First-principles data

compound & symmetry & system & theory & volume [Å³ per atom] & measured \\
\hline
BeCdGeSO$_3$ & P1 & - & SCAN0 & 14 & - \\
K$_2$SrMgP$_2$ & P$\bar{4}$m2 & - & r2SCAN meta-GGA & 30 & - \\
LaMgNi$_2$Ga$_2$ & P$\bar{3}$m1 & at 6 GPa & r2SCAN meta-GGA & 17 & - \\
CsZnP & P-6m2 & - & r2SCAN meta-GGA & 28 & - \\
Sn$_4$PbSe$_5$ & I4/m & - & r2SCAN meta-GGA & 28 & - \\
Mg$_3$Te$_2$S & Cc & at 0.5 GPa & vdW-DF3-opt2 & 29 & - \\
ordered Mg$_{0.5}$Zn$_{0.5}$Se & R3m & - & PET-OMat-S (machine-learned potential) & 25 & - \\
HfOS & P4/nmm & - & DFT-LDA & 13 & - \\
CrAu$_4$ & C2/m & - & MS-PBEl & 17 & - \\
K$_2$TlTaSe$_4$ & I$\bar{4}$2m & - & DFT (PBEsol) & 31 & - \\
ScSbTe & P4/nmm & - & SOGGA & 25 & - \\
BaSrHgSb$_2$ & Cmc2$_1$ & - & r²SCAN0+SOC & 35 & - \\
Cs$_2$P$_2$SO$_5$ & Imm2 & +1% biaxial strain in the (001) plane & PET-OMat-S (machine-learned potential) & 26 & - \\
Ta$_3$MoSnP$_3$ & Amm2 & - & r²SCAN+D3(BJ)-ATM & 17 & - \\
BaScAgTe$_3$ & Cmcm & - & PET-MAD-S 1.6 (machine-learned potential) & 31 & - \\
Pt$_6$In$_2$N & Fm$\bar{3}$m & - & HISS & 15 & - \\
ordered Mg$_{0.75}$Hg$_{0.25}$O & P3m1 & - & PBEsol+D3(BJ) & 13 & - \\
TiNbMoPt & F$\bar{4}$3m & - & DFT (PBEsol) & 16 & - \\
NiPd$_5$Ag$_2$ & P2/m & - & r2SCAN meta-GGA & 15 & - \\
ScAl$_2$Si$_2$ & P$\bar{3}$m1 & - & PET-OMAD-S (machine-learned potential) & 18 & - \\
tetragonal WO3 & P4/ncc & -2% biaxial strain in the (001) plane & HSE06 hybrid DFT & 13 & unstrained WO3 (P4/ncc): volume = 13.74 Å³/atom (diffraction) \\
ZrCuSn & P6$_3$mc & +1.5% biaxial strain in the (0001) plane & PET-OMAD-S (machine-learned potential) & 19 & - \\
InAl$_2$NAs$_2$ & Imm2 & -0.75% biaxial strain in the (100) plane & SOGGA & 19 & - \\
ordered Sn$_{0.5}$Ge$_{0.5}$S$_2$ & I$\bar{4}$ & - & PET-OMAD-S (machine-learned potential) & 26 & - \\
NaAgIn$_2$Se$_3$Te & P1 & - & DFT (PBEsol) & 30 & - \\
Tl$_2$PtBr$_5$Cl & I4mm & - & PET-OMAD-S (machine-learned potential) & 28 & - \\
ordered Mg$_{0.25}$Zn$_{0.75}$O & P3m1 & +0.75% uniaxial strain along [0001] & CHGNet 0.3.0 (machine-learned potential) & 12 & - \\
ordered Mg$_{0.5}$Hg$_{0.5}$O & R$\bar{3}$m & -1% uniaxial strain along [1-100] & SCAN+rVV10 & 13 & - \\
La$_3$InO & P4/mmm & - & DFT (PBEsol) & 25 & - \\
MgGeAsP & I2$_1$2$_1$2$_1$ & - & DFT (PBEsol) & 23 & - \\
CoRu$_3$Sn$_8$ & P422 & - & MACE-MPA-0 (machine-learned potential) & 20 & - \\
half-Heusler NbRuSb & F-43m & -3.6% biaxial strain in the (001) plane & MACE-MPA-0 (machine-learned potential) & 19 & - \\